Simulation summary

We ran HSE06+D3 on CH<sub>6</sub>F<sub>6</sub>N<sub>3</sub>As (R-3m, rhombohedral) and found that its cell volume per atom is 9.7 Å³ per atom.
When Sc<sub>3</sub>Tl (Pm-3m, cubic) is calculated with optPBE-vdW, the DOS within ~0.2 eV of E<sub>F</sub> is 2.049 states/eV per atom, the average v<sub>F</sub> is 1.487 10⁵ m/s, the G<sub>H</sub> is 26.43 GPa, the VRH Young's modulus is 69.29 GPa, the elastic constant C<sub>11</sub> is 89.86 GPa and the elastic constant C<sub>12</sub> is 46.56 GPa.
We ran DFT-PBEsol on Ag<sub>6</sub>AsPS<sub>6</sub> (R3, rhombohedral) and found that its m<sub>h</sub>* (harmonic average over directions) is 0.515 m₀.
We ran DFT-r2SCAN on CoNiAl2 (Pmma) (on the lattice of RhNiAl2) and found that its mean nearest-neighbour (NN) spacing is 2.520 angstrom and its average Co-site bond length (14 nearest neighbors) is 2.695 angstrom.
When SiBr<sub>3</sub> (R-3, rhombohedral) is calculated with TASK, the electron band mass is 2.41 m₀.
We ran LAK on Mg3CdZn3O7 (R3m) and found that its calculated energy gap is 1.14 eV.
When Cd<sub>3</sub>MgZn<sub>2</sub>Se<sub>5</sub>Te (Cm, monoclinic) (+0.75% shear strain between [100] and [010]) is calculated with DFT-PBEsol, the calculated lowest direct band-gap energy E<sub>dir</sub> is 0.853 eV.
When Mn<sub>3</sub>CoNi<sub>4</sub> (P4/mmm, tetragonal) (+1.5% biaxial strain in the (001) plane) is calculated with TASK, the DOS within ~0.2 eV of E<sub>F</sub> is 0.485 states/eV per atom, the electron spin polarization in an energy window around E<sub>F</sub> is -47.06 % and the maximum local spin moment is 3.695 Bohr magnetons.
We ran MS-B86bl on B4N2AsSb (P-4m2) and found that its cell volume per atom is 10.6 Å³ per atom.
We ran PBE0 on LiF5 (I41/amd) and found that its calculated energy gap is 2.60 eV.
We ran DFT-r2SCAN on B5N3As2 (Cm) (-1% biaxial strain in the (001) plane) and found that its cell volume per atom is 8.5 Å³ per atom.
We ran DFT (LDA) on zinc-blende CdSe and found that its K<sub>0</sub> is 58 GPa. As measured, CdSe (P63mc) has a bulk modulus of 53 GPa.
When V<sub>2</sub>GaC (P6<sub>3</sub>/mmc, hexagonal) (-2.4% biaxial strain in the (10-10) plane) is calculated with DFT-r2SCAN, the DOS within ~0.2 eV of E<sub>F</sub> is 0.558 states/eV per atom, the strain energy per atom is 18.24 meV atom⁻¹ and the mean in-plane stress (negative in compression) is -10.56 GPa.
We ran SevenNet-l3i5 (machine-learned potential) on hexagonal close-packed Lu (remark: without LO-TO splitting) and found that its maximum zone-center phonon frequency (no LO-TO splitting) is 94 cm⁻¹.
When Rb2MgMnF6 (P4/mmm) (+0.5% biaxial strain in the (001) plane) is calculated with DFT-r2SCAN (remark: not the ground state), the cell volume per atom is 14.3 Å³ per atom.
When Sc8TeS3 (I4mm) is calculated with DFT-r2SCAN, the a is 5.357 angstrom, the lattice constant c is 18.30 angstrom, the ρ<sub>calc</sub> is 3.690 g cm⁻³ and the mean nearest-neighbour (NN) spacing is 2.664 angstrom.
We ran DFT-HSE06 on ZnLa<sub>2</sub>C<sub>2</sub> (I4/mmm, tetragonal) and found that its DOS within ~0.2 eV of E<sub>F</sub> is 0.200 states/eV per atom.
When Cr<sub>2</sub>Co<sub>3</sub>Cu (P4/mmm, tetragonal) (on the lattice of Cr2Rh3Cu) is calculated with DFT-PBEsol, the DOS within ~0.2 eV of E<sub>F</sub> is 1.490 states/eV per atom.
When C12H7NO3 (P-1) (at 1 GPa) is calculated with optB88-vdW, the calculated energy gap is 1.93 eV.
We ran DFT-HSE06 on Cu2InSn (Pmc21) (remark: doubtful) and found that its DOS within ~0.2 eV of E<sub>F</sub> is 0.282 states/eV per atom.
When LiKPb<sub>2</sub>Cl<sub>6</sub> (R3, rhombohedral) is calculated with MS1, the m<sub>h</sub>* (harmonic average over directions) is 0.873 m₀.
We ran DFT-r2SCAN on Pd<sub>5</sub>Al<sub>3</sub> (Cmmm, orthorhombic) and found that its DOS within ~0.2 eV of E<sub>F</sub> is 0.333 states/eV per atom.
We ran DFT-r2SCAN on Ba2LaRuO6 (R-3, #148) (-1.6% axial strain in the [1-100] direction) and found that its cell volume per atom is 15.7 Å³ per atom. Experiment gives unstrained Ba2LaRuO6 (P-1) a volume of 15.59 Å³/atom (diffraction).
We ran PET-MAD-S 1.6 (machine-learned potential) on Y10CdAg (Cmmm) and found that its cell volume per atom is 30.6 Å³ per atom.